First-principles data

Cs₄BaSrCd₂As₄ (I4̄2m)
functional: DFT-HSE06
mean atomic volume: 37.3 A^3/atom

indium(III) antimonide (InSb) (P4₂/mnm)
functional: DFT-r2SCAN
mean atomic volume: 37.2 A^3/atom
measured: InSb (F-43m): volume 34.12 Å³/atom (diffraction)

AgCu9 (Pmmm)
functional: DFT-PBEsol
mean atomic volume: 11.9 A^3/atom

wurtzite zinc telluride (P6₃mc)
functional: DFT-PBEsol
mean atomic volume: 27.9 A^3/atom
measured: volume 27.59 Å³/atom (diffraction)